Computed values

[PET-OMat-S (machine-learned potential)] Ba3FeNb2O9 (space group P-3m1): elastic constant C44 = 43.10 GPa, Poisson's ratio (Voigt–Reuss–Hill average) = 0.291, longitudinal sound velocity vl (polycrystalline) = 5.487 km/s, vt (polycrystal) = 2.977 km/s, elastic Debye temperature θD = 406.5 K
[PET-MAD-S 1.6 (machine-learned potential)] PtCu3 (space group P4/nmm), +1.2% biaxial strain in the (001) plane: strain energy per atom = 0.994 meV per atom, avg. in-plane stress (+ = tension) = 0.968 GPa
[SG4] Zn3Hg3Se5Te (space group P3m1): volume per atom = 26.4 Å³ per atom
[PET-MAD-S 1.6 (machine-learned potential)] WPd7 (space group I4/mmm): lowest Γ-point phonon frequency excluding acoustic modes (imaginary reported as negative) = 95.34 1/cm
[rVV10] C52H46O4 (space group P-1): lowest Γ-point phonon frequency excluding acoustic modes (imaginary reported as negative) = 37.34 1/cm
[MACE-MPA-0 (machine-learned potential)] FeCo5Zn2 (space group I4/mmm): incompressibility = 175 GPa
[r2SCAN] MgIn4Sb4S (space group R3m): volume per atom = 33.0 Å³ per atom
[PBEsol] C15 PuNi2 (space group Fd-3m): volume per atom = 14.1 Å³ per atom; vs measured: volume = 15.29 Å³/atom (diffraction)
[MACE-MPA-0 (machine-learned potential)] Nb2MoRu4Ag (space group P4/mmm), -1% biaxial strain in the (001) plane (remark: doubtful: it relaxed to a cell whose proportions differ from the given one's by over 8%): strain energy per atom = 1.496 meV per atom, avg. in-plane stress (+ = tension) = -1.564 GPa
[HSE06] LaI3, 2D form: calculated bandgap energy = 3.00 eV
[PBEsol] NaScPb2O6 (space group R3) (remark: without LO-TO splitting): highest-frequency Γ mode without LO–TO splitting = 565 1/cm
[r2SCAN+D4] C2F6Hg2O6S2 (space group P-1), at 1.5 GPa: volume per atom = 13.3 Å³ per atom; vs measured: C2F6Hg2O6S2 (P-1) at ambient pressure: volume = 15.53 Å³/atom (diffraction)
[PBEsol] MgIn2HfO6 (space group R-3), on the lattice of MgLa2HfO6: elastic constant C33 = 149.7 GPa, elastic constant C44 = 54.76 GPa, Poisson's ratio (Voigt–Reuss–Hill average) = 0.261, longitudinal sound velocity vl (polycrystalline) = 5.017 km/s, vt (polycrystal) = 2.853 km/s, elastic Debye temperature θD = 403.4 K
[r2SCAN] BaCu2TiS4 (space group I222), at 1.5 GPa: electron effective mass m* = 0.88 m_0
[PBEsol] FePt6Pd (space group P4/mmm): electronic density of states near the Fermi level (within about 0.2 eV) = 1.085 states/eV per atom, degree of spin polarisation around EF = -8.05 %, maximum site-projected spin moment = 3.176 Bohr magnetons, MCA energy density (+ easy axis, − easy plane) = 1.139 MJ/m³, mL (most magnetic element) = 0.099 Bohr magnetons
[r2SCAN+D3(BJ)] LiH3O2 (space group C2/m), -0.75% biaxial strain in the (001) plane: strain energy per atom = 0.414 meV per atom, avg. in-plane stress (+ = tension) = -0.545 GPa
[PBEsol] FeGa6Ge2 (space group P-62m), on the lattice of FeAl6Ge2: elastic constant C33 = 143.1 GPa, elastic constant C44 = 40.09 GPa, Poisson's ratio (Voigt–Reuss–Hill average) = 0.337, longitudinal sound velocity vl (polycrystalline) = 4.527 km/s, vt (polycrystal) = 2.244 km/s, elastic Debye temperature θD = 299.3 K
[r2SCAN+SOC] TaHf7N4 (space group P3m1): electronic density of states near the Fermi level (within about 0.4 eV) = 0.522 states/eV per atom
[r2SCAN] fluorite-type NiSi2, +0.75% biaxial strain in the (001) plane: ρ = 4.874 g/cm³, ⟨dNN⟩ = 2.334 Å, shortest bond length from Ni to its first coordination sphere = 2.334 Å, d_max from Ni to its first coordination shell = 2.334 Å, out-of-plane strain normal to (001) = -1.152 %; vs measured: unstrained NiSi2 (cubic, Fm-3m): density = 4.89 g/cm³
[HSE06] MgCu2I4 (space group I-42m): formation energy = -0.78 eV atom⁻¹
[SOGGA11-X] TlCrF6 (space group R-3), -0.75% biaxial strain in the (0001) plane: magnetic moment = 0.38 μ_B/atom
[TM] MnCu4ZnGaSn (space group P4/mmm): electronic density of states near the Fermi level (within about 0.2 eV) = 0.315 states/eV per atom, degree of spin polarisation around EF = -21.74 %, maximum site-projected spin moment = 3.494 Bohr magnetons
[HSE06] Zn3SnHg2S6 (space group P1), -3.6% uniaxial strain along [100]: volume per atom = 23.6 Å³ per atom
[PBEsol] Y2PN2 (space group I4/mmm), on the lattice of U2PN2: ⟨dNN⟩ = 2.361 Å, mean bond length between the Y site and its 4 nearest neighbours = 2.189 Å
[r2SCAN] Ca3SeO6 (space group R-3): directional harmonic mean hole mass ⟨1/mh*⟩⁻¹ = 2.324 m_0
[PBEsol] K2RuH6 (space group P-3m1): median ħω of optical transitions = 5.290 eV
[PBEsol] NiSi (space group Pmmn), +2.4% shear strain between [100] and [001]: electronic density of states near the Fermi level (within about 0.2 eV) = 0.280 states/eV per atom, average electron speed at the Fermi level = 5.894 10⁵ m/s, strain energy per atom = 2.421 meV per atom, shear stress τ = 2.860 GPa
[PBEsol] HgN4H8Cl2 (space group C2/m): calculated bandgap energy = 2.75 eV
[EAM (force field)] TaMo15 (space group Pm-3m): Voigt–Reuss–Hill shear modulus = 120.0 GPa, VRH-averaged elastic modulus E = 311.7 GPa, elastic constant C11 = 436.7 GPa, elastic constant C12 = 170.2 GPa, elastic constant C44 = 111.8 GPa, Poisson's ratio (Voigt–Reuss–Hill average) = 0.299
[BEEF-vdW] TaS2 (space group R-3m), -3% uniaxial strain along [11-20]: volume per atom = 20.9 Å³ per atom; vs measured: unstrained TaS2 (Fmm2): volume = 35.06 Å³/atom (diffraction)
[evGW@r2SCAN] AsN2F5 (space group Immm): calculated bandgap energy = 11.47 eV
[PBEsol] RhCo3Ag3Cu (space group P-4m2): power reflection coefficient at 589 nm = 66.47 %, refractive index at 589 nm = 2.268, imaginary part of the refractive index at 589 nm = 4.046, refractive index at 193 nm = 1.141, imaginary part of the refractive index at 193 nm = 1.529